Computed values

With DFT (LDA), we obtain for Ni4Si (Cmmm) a computed energy gap of 0.00 eV. With DFT-PBEsol, we obtain for CoPt2 (I4/mmm) a computed energy gap of 0.00 eV. Calculations on tetragonal BaMoO4 with DFT-r2SCAN yield a ρ_calc of 4.913 g cm⁻³, an average nearest-neighbor distance ⟨d_NN⟩ of 1.937 angstrom, a lattice parameter a of 5.619 angstrom, a lattice constant c of 12.73 angstrom and a mean interatomic distance between molybdenum and its 4 nearest neighbouring atoms of 1.776 angstrom. In experiments on it, the density is 4.975 g/cm³ (scheelite) and a = 5.585, c = 12.829 Å (powder XRD). Calculations on Ca2Al2Ga2SnGe (Cmmm, no. 65) (1/1 superlattice) with DFT-HSE06 yield an electronic DOS in a window of about ±0.4 eV centered on the Fermi energy of 0.342 states/eV per atom. With DFT-PBEsol, we obtain for CoNi3Se4 (P-43m, no. 215) a magnetic moment per atom of 0.17 Bohr magnetons per atom. Calculations on Cr2Ru5Rh5 (Pmmm, no. 47) (1/1 superlattice) with DFT-PBEsol yield a ΔH_f of 0.04 eV atom⁻¹. Calculations on Ti2TaMoCu2 (P4mm, no. 99) (1/1 superlattice) with rev-vdW-DF2 (remark: doubtful: it includes the strain energy of another functional's geometry) yield a ΔH_f of -0.15 eV atom⁻¹. Calculations on Hf3N (R-3c, no. 167) with SCAN+rVV10 (remark: doubtful: it includes the strain energy of another functional's geometry) yield a ΔH_f of -1.08 eV atom⁻¹. With PET-OMat-S (machine-learned potential), we obtain for GdYIn2Al4 (P4/mmm, no. 123) (1/1 superlattice) a bulk modulus K of 64 GPa. With rVV10, we obtain for ZnCN2 (R-3m, no. 166) a bulk modulus K of 112 GPa. With RPA@r²SCAN, we obtain for Pt2In3 (P-3m1, no. 164) a ΔH_f of -0.57 eV atom⁻¹. With DFT-PBEsol, we obtain for V4Cr (R-3m, no. 166) a computed energy gap of 0.00 eV. Calculations on A15 Nb3Sn (Pm-3n) with DFT-PBEsol yield a V/N of 18.2 Å^3/atom. As measured, it has a volume of 18.33 Å³/atom (diffraction). With DFT-r2SCAN, we obtain for fluorite-type PtAl2 a lattice parameter a of 5.901 angstrom, a ρ_calc of 8.050 g cm⁻³, an average nearest-neighbor distance ⟨d_NN⟩ of 2.555 angstrom and a mean interatomic distance between platinum and its 8 nearest neighbouring atoms of 2.555 angstrom. Experimentally, it has a = 5.927 Å (polycrystal, Guinier powder XRD) and a density of 7.963 g/cm³ (X-ray). Calculations on AgBi (Pmma, no. 51) with DFT-r2SCAN yield a ΔH_f of 0.11 eV atom⁻¹. Calculations on A-type Nd2O3 with DFT-HSE06 yield a largest single-site spin moment (m_max) of 2.826 Bohr magnetons. In the lab, it shows an ordered moment of 1.87 μB (trigonal A-type, ceramic, for Nd, 0.28 K, neutron powder diffraction). With DFT-r2SCAN, we obtain for CaBiSbO4 (C2/m, no. 12) (2/2 superlattice) a median of the optical transition energies of 6.731 eV. Calculations on MgCdZnHgSe4 (Pmm2, no. 25) (1/1 superlattice) with DFT-HSE06 yield a ΔH_f of -0.82 eV atom⁻¹. With TASK, we obtain for MnCdSe2 (P-3m1, no. 164) (1/1 superlattice) a largest single-site spin moment (m_max) of 4.493 Bohr magnetons. Calculations on BaSrCaMgCd2Sb2As2 (Cm, no. 8) (2/2 superlattice) with DFT-r2SCAN yield a computed energy gap of 0.67 eV. With WC, we obtain for BaCaAg4Ge4 (P4/mmm) (1 + 1 superlattice) a computed energy gap of 0.00 eV. Calculations on MoPdCo2Ge2 (P4mm, no. 99) with DFT-r2SCAN yield a V/N of 13.5 Å^3/atom. Calculations on Ga2AlBP3Sb (P3m1, no. 156) (2/2 superlattice) with revTPSS yield an electronic DOS in a window of about ±0.4 eV centered on the Fermi energy of 0.167 states/eV per atom. With DFT-r2SCAN, we obtain for NiO (P4_2/mmc, no. 131) a V/N of 9.6 Å^3/atom. In experiments on NiO (Fm-3m), the volume is 9.12 Å³/atom (diffraction). Calculations on TaNbMn2Ni4 (P4/mmm, no. 123) (1/1 superlattice) with MS-B86bl yield a ΔH_f of -0.21 eV atom⁻¹. With DFT-r2SCAN, we obtain for HfTiCu3 (P21/m) (2 + 2 superlattice) (remark: doubtful: it includes the strain energy of another functional's geometry) a ΔH_f of -0.13 eV atom⁻¹. With MACE-MPA-0 (machine-learned potential), we obtain for In2AsP (P4/mmm, no. 123) (1/1 superlattice) a polycrystalline shear modulus in the Voigt-Reuss-Hill approximation of 32.14 GPa, an aggregate Young's modulus Y (VRH) of 83.86 GPa, a Poisson's ratio ν_H in the Hill approximation of 0.304, an isotropic aggregate V_P of 4.270 km s⁻¹, a polycrystalline shear wave velocity of 2.264 km s⁻¹ and a Debye temperature Θ_D from the average sound velocity of 268.0 K. Calculations on Ca2CdZnS4 (Pmm2, no. 25) with DFT-PBEsol yield an effective mass of electrons of 0.25 m₀. With PET-OMat-S (machine-learned potential), we obtain for Nb2NiPt (Pmm2, no. 25) (3/3 superlattice) a V/N of 15.6 Å^3/atom. Calculations on TaNbPd (P4/mbm) (1 + 1 superlattice) with SCAN yield a V/N of 17.2 Å^3/atom. With DFT (LDA), we obtain for BaSrFeRuO6 (F-43m, no. 216) (1/1 superlattice) (remark: not the ground state) an electronic DOS in a window of about ±0.4 eV centered on the Fermi energy of 0.597 states/eV per atom, a spin polarization near the Fermi level of 38.24 % and a largest single-site spin moment (m_max) of 3.611 Bohr magnetons. With PET-OMAD-S (machine-learned potential), we obtain for BaSrCd2Sb4 (P4/nmm, no. 129) (2/2 superlattice) a ΔH_f of -0.60 eV atom⁻¹.